{"compound": "orthorhombic PbLuAgF6", "space_group": "Imm2", "method": "hybrid DFT (HSE06)", "theoretical band gap [eV]": 5.2}
{"compound": "rhombohedral TlMnBr4", "space_group": "R-3", "method": "DFT (r2SCAN)", "formation energy [eV/atom]": -0.9}
{"compound": "rhombohedral LaSc(BO3)2", "space_group": "R-3c", "method": "r2SCAN, of the electrons alone", "refractive index": 1.863, "birefringence": 0.085}
{"compound": "monoclinic NiMnSe2", "space_group": "C2", "method": "DFT (r2SCAN)", "density [g/cm³]": 5.10, "cohesive energy [eV/atom]": 3.81}
{"compound": "RuIrCu2Zn4", "space_group": "P4/mmm", "method": "DFT (r2SCAN)", "volume [Å³/atom]": 13}
{"compound": "triclinic C5H2N3Cl", "space_group": "P1", "method": "r2SCAN+D4", "net magnetic moment [μB/atom]": 0.0}
{"compound": "ZnFeCrO4 spinel", "space_group": "Imma", "method": "r2SCANh", "formation energy [eV/atom]": -2.1}
{"compound": "monoclinic KNaFe2O4", "space_group": "P21", "method": "DFT (PBE)", "volume [Å³/atom]": 15}
{"compound": "rhombohedral Eu7Mn2S10", "space_group": "R-3m", "method": "DFT (PBE)", "largest atomic moment [μB]": 6.72, "magnetisation [T]": 1.38, "size of the spin polarisation at Fermi level [%]": 95, "lead of parallel spins over the best other order [meV per magnetic atom]": 3}
{"compound": "hexagonal TiPd2Zn", "space_group": "P63/mmc", "method": "DFT (r2SCAN)", "formation energy [eV/atom]": -0.5}
{"compound": "MnO2", "space_group": "Fd-3m", "system": "element: Li", "method": "r2SCAN+U", "mean binding energy of Li in the voids [eV per atom]": 3.89, "mean voltage on filling with Li [V]": 3.89, "swelling on filling with Li [%]": 7.3, "Li atoms taken up per formula unit": 0.5, "energy above rivals once filled with Li [meV per atom]": -16}
{"compound": "monoclinic Li2CuF4", "space_group": "P2/c", "method": "DFT (r2SCAN)", "net magnetic moment [μB/atom]": 0.0}
{"compound": "spinel CaCr2O4", "method": "DFT (r2SCAN)", "volume [Å³/atom]": 12, "lab value": "CaCr2O4 (Pmmn): volume 11.79 Å³/atom (diffraction)"}
{"compound": "rhombohedral Lu3AlO6", "space_group": "R-3", "method": "r2SCANh", "net magnetic moment [μB/atom]": 0.0}
{"compound": "rhombohedral BiAlO3", "space_group": "R3c", "method": "DFT (r2SCAN)", "density [g/cm³]": 8.49, "energy above competing phases [meV/atom]": 52, "cohesive energy [eV/atom]": 5.13, "lab value": "density 8.201 g/cm³ (perovskite, from unit-cell volume)"}
{"compound": "tetragonal CaCe(AsO4)2", "space_group": "I-4m2", "method": "DFT (r2SCAN)", "theoretical band gap [eV]": 1.9}